We ran DFT-r2SCAN on FeCo3Ni3 (P63/m) (-2.4% biaxial strain in the (0001) plane) and found that its volume is 10.3 Å³/atom.

When Zr4C2PSe (P-6m2) is calculated with MACE-MPA-0 (machine-learned potential), the energy of formation is -1.17 eV/atom.

When Cd₄HgS₄Te (Imm2, orthorhombic) is calculated with WC, the mean electron mass is 0.06 m_e.

When Ag₃Co₃CuRh (P4̄m2, tetragonal) is calculated with DFT-PBEsol, the lattice constant a is 3.830 Å, the lattice constant c is 7.265 Å, the density is 10.39 g/cm³, the mean distance to the nearest neighbour is 2.590 Å, the shortest distance from Rh to its first shell of neighbours is 2.708 Å and the longest distance from Rh to its first shell of neighbours is 2.737 Å.

We ran TM on IrSn₂ (C2/m, monoclinic) and found that its density of states within about 0.2 eV of the Fermi level is 0.420 states/eV per atom.

We ran DFT-PBEsol on Ga₃In₃P₂Sb₄ (Cm, monoclinic) ((001) plane strained biaxially by +3%, remaining dimensions unchanged) and found that its mean distance to the nearest neighbour is 2.585 Å, its shortest distance from P to its first shell of neighbours is 2.502 Å and its longest distance from P to its first shell of neighbours is 2.699 Å.

When a 2D form of NbTe₄W is calculated with DFT-PBEsol, the density of states within about 0.2 eV of the Fermi level is 0.717 states/eV per atom.

When FScSe (C2/m, monoclinic) is calculated with r2SCAN+D3(BJ), the density is 4.446 g/cm³, the mean distance to the nearest neighbour is 2.333 Å, the lattice constant a is 9.442 Å, the lattice constant b is 3.734 Å, the lattice constant c is 6.349 Å and the β of the conventional cell is 107.5 °.

We ran r2SCAN+D3(BJ) on C₁₄H₁₄Cl₂N₂O₄Pt (C2/c, monoclinic) (pressure: 6 GPa) and found that its mean electron mass is 3.28 m_e.

We ran DFT (LDA) on In2Sc3AlN6 (Pm) (remark: doubtful: it includes the strain energy of another functional's geometry) and found that its energy of formation is -1.32 eV/atom.

When C₈H₁₈N₂Se₄ (C2/m, monoclinic) (lattice parameters set to C₈H₁₈N₂S₄ values) is calculated with mBEEF, the hole mass (harmonic mean over directions) is 3.219 m_e.

When rock-salt mercury selenide (Fm3̄m, cubic) (pressure: 3 GPa) is calculated with optB88-vdW, the calculated band gap is 0.00 eV. When HgSe (F-43m) at ambient pressure is measured, the band gap is 0.0 eV (zero-gap material).

We ran LDA+U on CdSSeSr (R3m, rhombohedral) and found that its hole mass (harmonic mean over directions) is 0.463 m_e.

We ran DFT-PBEsol on Hg₂S₇Zn₅ (I4̄m2, tetragonal) ((001)-plane biaxial strain: -3%) and found that its calculated smallest direct gap is 0.680 eV.

When Sc2TeSe (P1) is calculated with DFT-r2SCAN, the volume is 23.1 Å³/atom.

We ran DFT-PBEsol on rutile germanium dioxide (P4₂/mnm, tetragonal) (uniaxially strained by +1% along [100]) and found that its volume is 9.5 Å³/atom. Experimentally, unstrained GeO2 (P42/mnm) has a volume of 9.21 Å³/atom (diffraction).

We ran LAK on N₃O₃Y₅ (Pmm2, orthorhombic) (remark: doubtful: it includes the strain energy of another functional's geometry) and found that its energy of formation is -2.45 eV/atom.

We ran GLLB-SC on CdCl₆Ge (R3̄, rhombohedral) and found that its mean electron mass is 0.56 m_e.

We ran DFT-PBEsol on Co₆GeMn₅ (Immm, orthorhombic) (uniaxially strained by +2% along [001]) and found that its density of states within about 0.4 eV of the Fermi level is 0.670 states/eV per atom, its spin polarisation near the Fermi level is 77.24 %, its largest spin moment on one atom is 2.805 μB, its energy relative to the unstrained cell is 4.301 meV/atom and its uniaxial stress, positive in tension is 6.091 GPa.

When NiPt₃Zn (Cmcm, orthorhombic) (FM) is calculated with DFT-PBEsol, the volume is 13.7 Å³/atom.

When Ba₂O₇Ru₂ (Fd3̄m, cubic) is calculated with DFT-r2SCAN, the density of states within about 0.4 eV of the Fermi level is 0.850 states/eV per atom.

When PtTa₃ (Cmmm, orthorhombic) (pressure: 8 GPa) is calculated with DFT-HSE06, the calculated band gap is 0.00 eV. When PtTa3 (A15, Pm-3n) at ambient pressure is measured, the band gap is 0 eV (a metal, no gap).

We ran DFT-PBEsol on Ga₂Mn (P4/mmm, tetragonal) and found that its energy of formation is -0.20 eV/atom.

When Al₈Ni₃Rh₃Ru₂ (P4/mmm, tetragonal) is calculated with r2SCAN+SOC, the density of states within about 0.4 eV of the Fermi level is 0.328 states/eV per atom.

When Ag₂BaSeSiTe₃ (Cmm2, orthorhombic) is calculated with mBJ, the hole mass (harmonic mean over directions) is 0.466 m_e.

When VHf2SeS5 (Cm) is calculated with DFT (LDA), the density of states within about 0.2 eV of the Fermi level is 0.477 states/eV per atom, the spin polarisation near the Fermi level is 95.83 % and the largest spin moment on one atom is 0.979 μB.

We ran DFT-r2SCAN on Al₂MgO₆Zr (P3̄m1, trigonal) (remark: doubtful) and found that its hole mass (harmonic mean over directions) is 2.121 m_e.

When PtS (platinum(II) sulfide) (P4₂/m, tetragonal) is calculated with DFT-PBEsol, the volume is 16.8 Å³/atom. As measured, PtS (P42/mmc) has a volume of 18.36 Å³/atom (diffraction).

When Rb₂Sb₂Si (Ibam, orthorhombic) ((010) plane strained biaxially by +1%, remaining dimensions unchanged) is calculated with DFT-HSE06, the calculated smallest direct gap is 1.440 eV, the energy relative to the unstrained cell is 1.133 meV/atom and the mean in-plane stress, positive in tension is 0.448 GPa.

We ran DFT-PBEsol on Mn₅Ni (Amm2, orthorhombic) and found that its volume is 10.3 Å³/atom.

When Co₅Ni₂PdPt₂ (P4/mmm, tetragonal) is calculated with EAM (force field), the bulk modulus is 190 GPa.

We ran r2SCAN+rVV10 on C₄PV₄W (R3̄m, rhombohedral) and found that its energy of formation is -0.46 eV/atom.